Computed values

Calculations on ordered Ge2.5Si0.5N4 (space group I-4, No. 82) with PBE+D3(BJ) (remark: doubtful) yield a mh* (harmonic average over directions) of 1.458 m₀.
Calculations on Ru3Co5Si8 (space group Cm) with PBE yield a mean Ru-site bond distance (CN = 10) of 2.591 Å.
As measured, unstrained CsPbF3 (Pm-3m) has a volume of 21.77 Å³/atom (diffraction). With PBEsol, we obtain for cubic cesium lead trifluoride (+1.5% uniaxial strain along [001]) a volume of 22.4 Å^3/atom.
With PBE, we obtain for zinc germanium dinitride (space group P21/c, No. 14) (+1% uniaxial strain along [100]) a longest Zn bond length in the first coordination shell of 2.114 Å and an average lateral strain of -0.238 %.